First-principles data

| formula | symmetry | system | experiment | method | remark | result |
|---|---|---|---|---|---|---|
| LiBa₂CuP₂ | No. 187 | - | - | DFT-HSE06 | - | calculated E_g (direct) 1.216 eV; hole effective mass (harmonic mean over directions) 0.237 m₀ |
| CsLiI₂ | No. 129 | +3% uniaxial strain along [001] | - | DFT-r2SCAN | - | static ε_r 8.3 |
| AgGaP₂Se₅S | No. 1 | - | - | rVV10 | doubtful: the gap is so narrow that the bands may be inverted | CBM effective mass 0.17 m₀ |
| iron diarsenide (FeAs₂) | No. 58 | - | band gap 0.2 eV (marcasite) | WC | - | calculated bandgap energy 0.26 eV |
| Zn₇Se₃Te₄ | No. 160 | - | - | DFT-PBEsol | - | E_f -0.49 eV per atom |
| PtAu2Zn | Cmm2 | - | - | r²SCAN+D3(BJ) | - | mean density of states in a window of roughly ±0.4 eV centred on E_F 0.281 states/eV per atom |
| D022 MoNi3 | I4/mmm | - | - | DFT-r2SCAN | doubtful | ħω_p,c 2.514 eV |
| Hf₂Zr₂CN₃ | No. 25 | on the lattice of Hf2Ti2CN3 | - | DFT-r2SCAN | - | mean NN distance 2.196 angstrom; mean Zr-site bond distance (CN = 6) 2.222 angstrom |
| Au₄Al₃ | No. 139 | - | - | DFT-HSE06 | - | V/N 16.4 Å3/atom |
| In₆NP₂As₃ | No. 156 | +1% biaxial strain in the (0001) plane | - | LC-ωPBE | - | V/N 24.2 Å3/atom |
| K₂SeCl₄ | No. 139 | - | - | DFT-r2SCAN | - | calculated E_g (direct) 2.514 eV |
| B7NAs6 | R3 | - | - | DFT-PBEsol | - | calculated E_g (direct) 2.318 eV |
| chromatite (calcium chromate(VI)) | - | at 5 GPa | CaCrO4 (I41/amd) at ambient pressure: volume 13.89 Å³/atom (diffraction) | DFT-PBEsol | - | V/N 12.8 Å3/atom |
| TiGeO₄ | No. 216 | - | - | DFT-PBEsol | doubtful: the cell and its end members may not have kept one structure | excess enthalpy over a mechanical mixture of Fd3̄m TiO₂ and Fd3̄m GeO₂ -57.17 meV per atom |
| calcium magnesium dioxide (CaMgO₂) | No. 59 | +1.6% biaxial strain in the (001) plane | - | r²SCAN+D3(BJ)-ATM | - | calculated E_g (direct) 4.989 eV |
| Rb2AuBr | R-3m | - | - | SevenNet-0+D3(BJ) (machine-learned potential) | doubtful: it relaxed to a cell whose proportions differ from the given one's by over 8% | V/N 41.3 Å3/atom |